Q: What does GGA-PBEsol give for ZrWTe8 (space group P422) (+2.4% isotropic strain within the (001) plane)?
A: The mean atomic volume is 29.8 Å3/atom.

Task: estimate the Tersoff (force field) result for 4H-Ge (space group P63/mmc).
Answer: mean atomic volume 22.6 Å3/atom
As measured, Ge (Fd-3m) has a volume of 22.64 Å³/atom (298 K, diffraction).

Q: What does PET-OMat-S (machine-learned potential) give for PtNi3SiGe3 (space group Pm) (-2.4% isotropic strain within the (001) plane)?
A: The mean atomic volume is 13.9 Å3/atom.

Task: estimate the GGA-PBE result for MoAl (space group Cmmm).
Answer: mean atomic volume 15.3 Å3/atom

Q: What does r²SCAN give for PbMnO3 (space group P63/mmc)?
A: The mean atomic volume is 12.8 Å3/atom.

Task: estimate the GGA-PBE result for Cs3RbCl4 (space group Cmmm) (+1% isotropic strain within the (001) plane).
Answer: mean atomic volume 36.6 Å3/atom

Task: estimate the MACE-MPA-0 (machine-learned potential) result for chalcopyrite CuGaSe2.
Answer: mean atomic volume 22.7 Å3/atom
As measured, it has a volume of 21.76 Å³/atom (293 K, diffraction).

Task: estimate the r²SCAN result for Zr2TiPdSi4 (space group Pm) (-1.2% isotropic strain within the (010) plane).
Answer: mean atomic volume 16.6 Å3/atom

Task: estimate the r²SCAN result for GaAl5As6 (space group Pmm2).
Answer: mean atomic volume 22.9 Å3/atom

Q: What does GGA-PBE give for BaSnCSe (space group R3m) (under 2 GPa pressure)?
A: The mean atomic volume is 29.8 Å3/atom.

Q: What does GFN1-xTB (tight binding) give for zincblende SiGe (-1.5% isotropic strain within the (001) plane)?
A: The mean atomic volume is 22.8 Å3/atom.

Q: What does PBEsol+D3 give for CdZnTe2 (space group P3m1) (-0.75% isotropic strain within the (0001) plane)?
A: The mean atomic volume is 29.7 Å3/atom.